DFT results

crystal  space group  system  functional  result  expt.
Zn5OTe4  I-4  -  SevenNet-0 (machine-learned potential)  K0 56 GPa  -
Fe3Pd5  #123  [100] axis strained uniaxially by -1.6%  DFT-PBEsol  c-axis length 15.00 Å; crystal density 10.79 g/cm³; avg. NN distance rNN 2.614 Å; shortest Fe–neighbor distance in the first coordination shell 2.609 Å; maximum first-shell bond length around iron 2.700 Å; mean strain normal to the load axis 0.464 %  -
ZrO2  #29  (010) in-plane biaxial strain of +3%  revTPSS  electron effective mass m* 1.35 m_0  -
Ta3W2Mo  #65  (100) in-plane biaxial strain of +1%  DFT (LDA)  mean density of states in a window of roughly ±0.4 eV centred on EF 0.747 states/eV per atom  -
InAs  Pa-3  -  PET-OMat-S (machine-learned potential)  average volume per atom 27.0 Å3/atom  InAs (F-43m): volume = 27.79 Å³/atom (diffraction)
LaYO3  #187  (0001) in-plane biaxial strain of +0.8%  HSE06+BSE  n_BSE(589 nm) 1.929  -
Ti2Ag5  #139  -  DFT-PBEsol  lowest zone-center optical phonon frequency (negative if imaginary) 56.50 cm-1  -
SiGe4C3  I-42m  +4.5% biaxial strain in the (100) plane, other dimensions held  hybrid DFT (HSE06)  computed direct gap Eg,dir 0.872 eV; strain energy per atom 57.68 meV/atom; average in-plane stress (σxx + σyy)/2 (tensile > 0) 13.27 GPa  -
Hf3NbO8  #65  [001] axis strained uniaxially by +2%  DFT-PBEsol  strain energy per atom 2.727 meV/atom; tension-positive uniaxial stress 4.357 GPa  -
CuC2N3  #62  -  hybrid DFT (HSE06)  computed electronic band gap 4.14 eV  -
Al2PSb  P3m1  on the lattice of Ga2PSb  hybrid DFT (HSE06)  computed electronic band gap 0.95 eV  -
γ-Nb4N3  I4/mmm  +6.75% shear strain between [001] and [100]  vdW-DF3-opt2  mean density of states in a window of roughly ±0.2 eV centred on EF 0.379 states/eV per atom  -